Simulation summary

PBEsol run on Cr2CuO4 [Fd-3m] finished: volume = 10 A^3/atom [observed: Cr2CuO4 (I41/amd): volume = 10.13 Å³/atom (295 K, diffraction)]
PBE run on BiScO3 [R3c] finished: volume = 14 A^3/atom [observed: BiScO3 (C2): volume = 13.73 Å³/atom (diffraction)]
PBEsol run on Cu3Ni [Pmm2] finished: volume = 11 A^3/atom
PBEsol run on h-WO3 [P6/mmm], +1% uniaxial strain along [1-100] finished: volume = 15 A^3/atom [observed: unstrained WO3 (P6/mmm): volume = 14.99 Å³/atom (diffraction)]